Calculations on In3GaTeSe3 (P3m1) (at p = 1 GPa) with HSE06@PBE yield a calculated band gap of 0.73 eV.
Calculations on Si3C (P21/m) (cell parameters taken from Ge3C) with DFT (r2SCAN) yield a mean distance to the nearest neighbour of 2.087 Å and a mean distance from the Si site to its first shell of neighbours of 2.224 Å.
With GW (G0W0 from PBE), we obtain for MoAsF (R3m) (under uniaxial strain of +2.25% in the [1-100] direction, other dimensions fixed) a calculated smallest direct gap of 1.831 eV.
Calculations on InAlPAs (R3m) (-2% (10-10) biaxial strain) with GFN1-xTB (tight binding) yield a volume of 22.9 Å³ per atom.
Calculations on a 2D form of InBiSb4Se6Te3 (biaxial in-plane strain ε = +1.2%) with DFT (PBEsol) (remark: doubtful) yield an ionization potential of 5.45 eV.
Calculations on InSc4Al2N7 (I4mm) with DFT (PBE) yield a calculated band gap of 0.19 eV.
In experiments on Ca2SiO4 (P21/c), the volume is 14.02 Å³/atom (298 K, diffraction). Calculations on K2NiF4-type Ca2SiO4 with vdW-DF-cx yield a volume of 10.7 Å³ per atom.
With WC, we obtain for Cd2SnSiN4 (Pc) a hole mass (harmonic mean over directions) of 0.417 m_e.
Calculations on AlB2N3 (P3m1) with rSCAN yield a density of states within about 0.4 eV of the Fermi level of 0.187 states/eV per atom.
Experiment gives ZrAs2 (orthorhombic Pnma) a = 6.802, b = 3.689, c = 9.031 Å (Pnma setting, powder X-ray diffraction, on the paper's own axes). With DFT (PBE), we obtain for ZrAs2 (Pnma) (+4.5% biaxial strain in the (100) plane) a lattice constant a of 6.644 Å, a lattice constant b of 3.886 Å, a lattice constant c of 9.537 Å, a density of 6.504 g/cm³, a mean distance to the nearest neighbour of 2.792 Å and a shortest distance from As to its first shell of neighbours of 2.657 Å.
In the lab, AgNbO3 (Pbcm) shows a volume of 12.15 Å³/atom (292 K, diffraction). With MACE-MPA-0 (machine-learned potential), we obtain for AgNbO3 (Pm-3m) a volume of 13.1 Å³ per atom.
Calculations on VWO5 (I4mm) (at 4.5 GPa) with DFT (PBE) yield a density of states within about 0.2 eV of the Fermi level of 0.304 states/eV per atom.
With DFT (r2SCAN), we obtain for a 2D form of FeS a work function of 4.95 eV.
Calculations on LuGaO3 (P63/mmc) (+1% biaxial strain in the (0001) plane, other dimensions held) with DFT (PBEsol) yield an energy relative to the unstrained cell of 2.644 meV/atom and a mean in-plane stress, positive in tension of 3.926 GPa.
Calculations on Pt2GeSi (P4/mmm) (at 2 GPa) with DFT (PBE) yield a lattice constant a of 2.999 Å, a density of 13.06 g/cm³, a mean distance to the nearest neighbour of 2.655 Å, a shortest distance from Pt to its first shell of neighbours of 2.561 Å and a change in volume of -1.547 %.
With TPSS, we obtain for HfSn3S8 (C2/m) (remark: doubtful: it includes the strain energy of another functional's geometry) a formation energy of -0.71 eV per atom.